Calculated properties

formula; symmetry; case; experimental value; functional; remark; result
SrCa5Ga4As8; C2; -; -; PET-MAD-S 1.6 (machine-learned potential); -; "transverse elastic wave velocity in the polycrystal 2.552 km/s; θ_D from the mean sound velocity 289.5 K"
Ti3WAl4; C2; -; -; hybrid DFT (HSE06); -; calculated band-gap energy 0.00 eV
LaLuNb2O8 (lanthanum lutetium niobium oxide); Cm, #8; biaxially strained by -1% in the (001) plane; -; PET-MAD-S 1.6 (machine-learned potential); -; V/N 13.1 Å³/atom
intermetallic Ta2NbIr; Fm-3m, #225; -; -; r²SCAN+SOC; -; V/N 16.7 Å³/atom
GeSi2; P3m1, #156; uniaxially strained by -1.2% along [0001]; -; WC; -; V/N 20.8 Å³/atom
zinc tin phosphide; P-4m2, #115; biaxially strained by +0.8% in the (001) plane; -; DFT (PBEsol); without LO-TO splitting; highest optical phonon frequency at Γ 326 cm^-1
ZrTiNiSi3 (zirconium titanium nickel silicide); Amm2, #38; -; -; PET-OMat-S (machine-learned potential); without LO-TO splitting; highest optical phonon frequency at Γ 395 cm^-1
intermetallic CaScLi2Ga2; P-3m1, #164; biaxially strained by +3% in the (0001) plane; -; PET-OMat-S (machine-learned potential); without LO-TO splitting; highest optical phonon frequency at Γ 348 cm^-1
NiCr2SnO6; R3; -; -; DFT (r2SCAN); without LO-TO splitting; highest optical phonon frequency at Γ 651 cm^-1
TeAsCl; P3m1; -; -; BEEF-vdW; -; "elastic modulus C13 6.05 GPa; elastic modulus C33 13.69 GPa; elastic modulus C44 5.83 GPa; ν_H 0.217"
intermetallic PtNi2Cu3; P-6m2, #187; -; -; hybrid DFT (HSE06); without LO-TO splitting; highest optical phonon frequency at Γ 261 cm^-1
intermetallic IrRh; Pmmn, #59; -; -; AM05; -; V/N 13.7 Å³/atom
intermetallic NbPt3; Pm-3m, #221; -; NbPt3 (P21/m): volume = 15.35 Å³/atom (diffraction); PBEsol+SOC; -; V/N 15.4 Å³/atom
TeO3; R-3c; -3% biaxial strain in the (0001) plane, other dimensions held; -; DFT (r2SCAN); -; "ΔE vs. the undeformed cell 16.30 meV/atom; mean in-plane stress (negative in compression) -7.596 GPa"
HoCo3B2 (holmium cobalt boride); P6/mmm, #191; uniaxially strained by +1.5% along [11-20]; unstrained HoCo3B2 (P6/mmm): volume = 10.99 Å³/atom (diffraction); DFT (PBEsol); -; V/N 10.5 Å³/atom
intermetallic AgCu2; I4/mmm, #139; -; -; r²SCAN+rVV10; -; V/N 13.3 Å³/atom
InAlTe3 (indium aluminum telluride); Cmc21, #36; -; -; DD-r²SCANH+SOC; -; calculated band-gap energy 1.17 eV
Ga3In3Sb2As2P2; Cm, #8; -; -; PET-MAD-S 1.6 (machine-learned potential); -; "longitudinal wave velocity of the polycrystalline aggregate 4.315 km/s; transverse elastic wave velocity in the polycrystal 2.428 km/s; θ_D from the mean sound velocity 269.7 K"
CoCu2Sr2O2S2; I4/mmm, #139; -; volume = 15.68 Å³/atom (diffraction); DFT (PBEsol); -; V/N 14.9 Å³/atom
CaIn2Ge2 (calcium indium germanide); P-3m1, #164; -; -; DFT (r2SCAN); -; "lattice parameter along the a axis 4.441 Å; c-axis length 7.337 Å; crystallographic density D_x 5.497 g/cm^3; mean nearest-neighbour distance 2.791 Å"
AlSBr; C2/m, #12; -; -; rVV10; -; V/N 26.1 Å³/atom
Pt2TaS3TeSe2; Cm, #8; -; -; LDA (VWN); -; electronic density of states near the Fermi level (within about 0.4 eV) 0.382 states/eV per atom
AlIn4P4Sb; Imm2, #44; -; -; TPSSh; -; calculated smallest valence-to-conduction band gap at the same k-point 0.908 eV
SrCaIr4Ge4 (strontium calcium iridium germanide); Cmmm, #65; biaxially strained by +1.5% in the (001) plane; -; HISS; -; V/N 18.6 Å³/atom